Calculated properties

r2SCAN gives RuMo2Se4 (P-1) (no spin) a G of 31 GPa and an E of 77 GPa.

HSE06 predicts that RbPbCl3 (Pnma) has a computed energy gap of 4.80 eV.

HSE06 predicts that Rb2S (Pnma) has a computed energy gap of 3.12 eV.

diffusion Monte Carlo on cohesion (with LDA's fixed nodes, against r2SCAN+rVV10) gives IO3 (C2/m) a DMC correction to E_coh of -0.35 eV/atom.

r2SCAN predicts that KCaCuF6 (R-3m) has a magnetization M of 0.00 μB per atom.

r2SCAN predicts that NaMn2HO2 (Cmc21) has an energy relative to competing phases of 43 meV atom⁻¹.

HSE06 predicts that Pb2LuTaO6 (C2/c) has a computed minimum direct energy gap of 3.69 eV.

r2SCAN gives Li3BO3 (P21/c) a formation enthalpy of -2.36 eV/atom.

the RPA on formation and cohesion (on PBE's orbitals) predicts that epsilon-ZrH2 (I4/mmm) has a compound formation energy from RPA total energies of -0.57 eV/atom and a cohesive energy E_coh from ACFDT-RPA of 4.09 eV/atom. Measurements on it find a formation enthalpy of -166.1 kJ/mol (298 K, solution calorimetry in HF) and a cohesive energy of 4.19 eV per atom.

r2SCAN predicts that FeMoO4 (I41md) has a formation enthalpy of -1.88 eV/atom. Experimentally, FeMoO4 (phase not stated) has a formation enthalpy of -257 kcal/mol (298 K).

r2SCAN gives KZn4As3 (P4/mmm) a mass density of 5.01 g/cm³ and an energy of cohesion of 2.30 eV/atom.

r2SCAN+rVV10 predicts that K3Na2Se4I (R3m) has a magnetization M of 0.00 μB per atom.